Computed values

- CaMg$_4$O$_6$Sr [No. 12], +1% biaxial strain in the (001) plane: TASK calculated smallest direct gap 5.367 eV
- La$_2$MoO$_6$ [No. 121]: EV93 calculated smallest direct gap 3.779 eV [lab value: band gap = 3.65 eV (powder, absorption edge from reflection spectrum)]
- Cs2TaOBr5 [I4mm]: ωB97X calculated smallest direct gap 8.077 eV
- I$_2$MgO$_2$Sr$_2$ [No. 12], +2% biaxial strain in the (001) plane, other dimensions held: HSE06 hybrid DFT calculated smallest direct gap 4.415 eV, energy relative to the unstrained cell 6.185 meV/atom, mean in-plane stress, positive in tension 1.942 GPa
- AgKPRb [No. 11]: TPSSh calculated smallest direct gap 1.817 eV
- AlMgNbOs [No. 216]: r2SCAN meta-GGA calculated smallest direct gap 1.258 eV
- C$_{26}$H$_{26}$S$_2$ [No. 2], at 4 GPa: DD-r2SCANH calculated smallest direct gap 3.493 eV
- Cu2CdSnTe4 [I-42m], +3% uniaxial strain along [110]: HSE06 hybrid DFT calculated smallest direct gap 0.580 eV
- Ga$_4$Nb$_3$O$_{16}$Ta [No. 5], -3.6% uniaxial strain along [001], other dimensions held: r2SCAN meta-GGA calculated smallest direct gap 3.775 eV
- CO$_2$ [No. 60], at 4.5 GPa: HSE06+D3 calculated smallest direct gap 8.611 eV
- PbS$_3$Zr [No. 221]: r2SCAN meta-GGA calculated smallest direct gap 1.263 eV
- AsCo$_4$O$_4$P$_3$ [No. 8]: GW (G₀W₀@HSE06) calculated smallest direct gap 2.409 eV
- CaS2C2O6F6 [R-3], -2.4% biaxial strain in the (0001) plane: GW (G₀W₀@HSE06) calculated smallest direct gap 11.04 eV
- C$_{14}$H$_8$Se$_2$ [No. 61], at 1 GPa: HSE06+D3 calculated smallest direct gap 3.248 eV, hole mass (harmonic mean over directions) 1.360 m_e
- CGe [No. 160]: HSE06 hybrid DFT calculated smallest direct gap 4.299 eV
- HfO$_8$Ti$_3$ [No. 8], +1% biaxial strain in the (100) plane: DFT-LDA calculated smallest direct gap 2.488 eV
- S$_2$Sb$_2$Se [No. 71]: r2SCAN0 (remark: doubtful) calculated smallest direct gap 0.920 eV [lab value: S2Sb2Se (alloy, Pnma): band gap = 1.42 eV (film, optical transmission)]
- C40 CrSi$_2$ [No. 180], +0.5% uniaxial strain along [0001]: HSE06 hybrid DFT calculated smallest direct gap 1.483 eV [lab value: unstrained CrSi2 (P6222): smallest direct gap = 0.67 eV (optical absorption)]
- Mg3Hg4STe6 [R3m]: r2SCAN meta-GGA calculated smallest direct gap 0.470 eV
- AlNaO$_4$Si [No. 82]: HSEsol calculated smallest direct gap 6.725 eV
- BiBrClO$_4$SbSr$_2$ [No. 6], at 2 GPa: HSE06 hybrid DFT calculated smallest direct gap 4.808 eV
- Ba$_2$O$_6$SnTi [No. 123], started as P4/mmm: HSEsol calculated smallest direct gap 4.387 eV
- Mg$_2$Si [No. 225]: GLLB-SC calculated smallest direct gap 2.526 eV [lab value: smallest direct gap = 2.27 eV (antifluorite, E0 transition at k = 0, tentative assignment, electroreflectance)]
- SrCd2F6 [C2/m]: HSE06 hybrid DFT calculated smallest direct gap 6.104 eV
- Ag4CuAuNb2Te8 [I-4m2], at 3 GPa: optB88-vdW calculated smallest direct gap 1.182 eV
- tetragonal NbO$_4$Y [No. 88]: r2SCAN-L calculated smallest direct gap 4.080 eV [lab value: NbO4Y (C2/c): optical gap = 4.4 eV (at an unstated temperature, from Tauc plots of transmittance, on a single crystal)]
- Bi2YS4Cl [C2/m], at 0.5 GPa: HSE06 hybrid DFT calculated smallest direct gap 2.805 eV
- Al4B3P3As4 [R3m], +1.5% uniaxial strain along [0001]: r2SCAN0 calculated smallest direct gap 2.234 eV
- Ne [No. 225]: PBE0-1/3 calculated smallest direct gap 16.69 eV [lab value: Ne (Fm-3m): band gap = 21.58 eV (at an unstated temperature, by optical transmission, on a film)]
- SiI3At [Pmn21], at 2 GPa: DSH calculated smallest direct gap 3.270 eV
- AlGa$_3$S$_2$Se$_2$ [No. 156], -1.2% uniaxial strain along [1-100]: HSEsol calculated smallest direct gap 2.581 eV
- Ba$_2$GaO$_6$Sb [No. 225]: mTASK calculated smallest direct gap 1.858 eV